Task: estimate the revPBE result for scheelite-type barium molybdate (remark: of the electrons alone, at long wavelengths).
Answer: RI 1.83 and birefringence 0.0140

Q: What does revPBE give for monoclinic calcium aluminum niobium oxide (Ca₂AlNbO₆) (P2₁/c) (remark: of the electrons alone, at long wavelengths)?
A: The RI is 2.14 and the birefringence is 0.0181.

Task: estimate the LDA result for Ho-211 (CuHo₂BaO₅) (remark: of the electrons alone, at long wavelengths).
Answer: RI 2.96 and birefringence 1.02

Q: What does r²SCAN give for orthorhombic barium zinc fluoride (Cmc2₁) (remark: of the electrons alone, at long wavelengths)?
A: The RI is 1.55 and the birefringence is 0.0314.
In experiments on BaZnF4 (Cmc21), the refractive index is 1.5155 (single crystal, middle principal value, along polar a axis (A21am setting)).

Task: estimate the PBEsol+U result for RbCoF3 (Pm-3m) (on the r2SCAN+rVV10 structure) (remark: on the structure from r²SCAN+rVV10, of the electrons alone, at long wavelengths).
Answer: RI 1.64 and birefringence 0.000
As measured, it has a refractive index of 1.504 (powder, at 589 nm, grain immersion).

Q: What does HSE give for orthorhombic cobalt gallate (Imma) (remark: of the electrons alone, at long wavelengths)?
A: The RI is 1.97 and the birefringence is 0.0197.
In the lab, CoGa2O4 (spinel, Fd-3m) shows a refractive index of 2.212 (single crystal, at 300 nm, ellipsometry).

Task: estimate the r²SCAN result for chalcopyrite-type zinc germanium phosphide (geometry optimized at the r²SCAN+rVV10 level) (remark: of the electrons alone, at long wavelengths).
Answer: RI 3.24 and birefringence 0.0381
In experiments on ZnGeP2 (I-42d), the refractive index is 3.09 (chalcopyrite) and the size of the birefringence is 0.039 (single crystal, positive (ne > no)).

Task: estimate the r²SCAN result for chalcopyrite silver gallium selenide (remark: of the electrons alone, at long wavelengths).
Answer: RI 2.79 and birefringence 0.0201
As measured, it has a refractive index of 2.57 (chalcopyrite) and a size of the birefringence of 0.033 (single crystal, negative uniaxial).